crystal & symmetry & functional & result & experimental value \\
\hline
delafossite cuprous ferrite & - & r²SCAN+U & elastic constant (C11) 221 GPa; elastic constant (C12) 82.8 GPa; elastic constant (C13) 120 GPa; elastic constant (C33) 465 GPa; elastic constant (C44) 25.1 GPa; elastic constant (C14) -0.4 GPa & C12 110 GPa (100 K, ultrasonic sound velocity) \\
Fe2Pd8Zr & C2/m & r²SCAN & plasma frequency 3.00 eV; rms Fermi velocity 3.09 ×10⁵ m/s; resistivity times mean free path 20.2 ×10⁻¹⁶ Ω m²; lowest plasma frequency 2.82 eV; highest plasma frequency 3.33 eV; resistivity times mean free path along best axis 18.1 ×10⁻¹⁶ Ω m² & - \\